DFT results

When rutile SnO2 (P42/mnm) (+3% equibiaxial strain in (100)) is calculated with M08-SO, the calculated band gap is 5.8 eV. When unstrained SnO2 (rutile, P42/mnm) is measured, the band gap is 3.59 eV (direct forbidden).

We ran GGA-PBEsol on CaAuZn2Si (I4mm) and found that its elastic modulus C33 is 151.0 GPa, its elastic modulus C44 is 35.77 GPa, its ν_VRH is 0.313, its isotropic aggregate VP is 4.319 km s⁻¹, its polycrystalline transverse sound velocity is 2.255 km s⁻¹ and its elastic-constant Debye temperature TD is 285.0 K.

When ordered Sn0.75Ge0.25S0.5Se1.5 (P3m1) (uniaxial [1-100] strain of +1.2%) is calculated with rVV10, the ΔE vs. the undeformed cell is 0.902 meV atom⁻¹ and the uniaxial stress (+ tensile, − compressive) is 0.919 GPa.

We ran Stillinger-Weber (force field) on Zn6SeTe5 (P-4m2) and found that its polycrystalline shear modulus in the Voigt-Reuss-Hill approximation is 22.90 GPa, its isotropic Young's modulus in the Voigt–Reuss–Hill (VRH) scheme is 60.66 GPa, its elastic modulus C11 is 89.30 GPa, its elastic modulus C12 is 38.13 GPa, its elastic modulus C13 is 45.50 GPa and its elastic modulus C33 is 81.34 GPa.

When ordered TiMoGe0.5Si0.5 (P4mm) is calculated with GGA-PBEsol, the enthalpy of formation is -0.5 eV per atom.

When Ba2TlNbO6 (Fm-3m) is calculated with GGA-PBEsol, the lowest optical phonon frequency at Γ (imaginary shown as negative) is -113.4 cm-1, the ε∞ (isotropic average) is 5.519, the long-wavelength refractive index n∞ averaged over polarisation directions is 2.349 and the linear birefringence (e-ray index minus o-ray index) is 0.000.

We ran DFT-LDA on HfTiMoAg (P4mm) (remark: doubtful: it includes the strain energy of another functional's geometry) and found that its enthalpy of formation is -0.1 eV per atom.

When SrAg5Ga (I-4m2) is calculated with SevenNet-l3i5 (machine-learned potential), the bulk elastic modulus is 64 GPa.

When Sc6InGa2S3 (C2/m) is calculated with r²SCAN, the cell volume per atom is 20 Å³ per atom.

When γ-TiCu (P4/nmm) (-1.2% equibiaxial strain in (100)) is calculated with EAM (force field), the lowest optical phonon frequency at Γ (imaginary shown as negative) is 163.3 cm-1.

When HgNi (Pm-3m) (-0.75% equibiaxial strain in (001)) is calculated with PET-MAD-S 1.6 (machine-learned potential), the cell volume per atom is 15 Å³ per atom. In experiments on unstrained HgNi (P4/mmm), the volume is 13.98 Å³/atom (diffraction).

When ordered Al0.75In0.25P0.5As0.5 (Pmm2) is calculated with GGA-PBEsol, the polycrystalline transverse sound velocity is 3.214 km s⁻¹ and the elastic-constant Debye temperature TD is 375.9 K.

When LiAgGa2Se4 (I-4) is calculated with MACE-MPA-0 (machine-learned potential), the polycrystalline shear modulus in the Voigt-Reuss-Hill approximation is 16.56 GPa, the isotropic Young's modulus in the Voigt–Reuss–Hill (VRH) scheme is 43.39 GPa, the elastic modulus C11 is 52.85 GPa, the elastic modulus C12 is 29.03 GPa, the elastic modulus C13 is 32.31 GPa and the elastic modulus C33 is 49.92 GPa.

We ran HISS on LaCuO (P4/nmm) (same cell size and shape as LaAuO) and found that its DOS near EF (about ±0.2 eV) is 0.178 states/eV per atom.

When Hf2ZnGa3 (R-3m) is calculated with HSE, the DOS near EF (about ±0.2 eV) is 0.314 states/eV per atom.

We ran r²SCAN on Cu2NiZrO4 (P2/m) and found that its lowest optical phonon frequency at Γ (imaginary shown as negative) is 45.59 cm-1.

We ran SCAN on HfSnS2Te2 (P3m1) (remark: doubtful: it includes the strain energy of another functional's geometry) and found that its enthalpy of formation is -0.7 eV per atom.

When Sc2NaCuO4 (R-3m) (superlattice period 1 + 1) is calculated with GGA-PBEsol, the electron band mass is 0.90 m_e.

We ran optB88-vdW on BaAl2Sn3 (P6/mmm) and found that its cell volume per atom is 30 Å³ per atom.

We ran DFT-LDA on CsNbO3 (R3m) and found that its calculated band gap is 3.1 eV.

We ran r²SCAN on B20 NiSi and found that its cell volume per atom is 11 Å³ per atom. In experiments on NiSi (Pnma), the volume is 12.10 Å³/atom (diffraction).

When In3AuSb4 (I-42m) (on the lattice of In3GaSb4) is calculated with r²SCAN, the lowest optical phonon frequency at Γ (imaginary shown as negative) is 36.54 cm-1.

When Li2Ba2ZrS5 (C2/m) is calculated with GW (G0W0@r²SCAN), the calculated band gap is 2.3 eV.

When Hf4PtPd (P4/mmm) is calculated with GGA-PBEsol (remark: without LO-TO splitting), the highest phonon wavenumber at q = 0 (without LO–TO splitting) is 175 cm-1.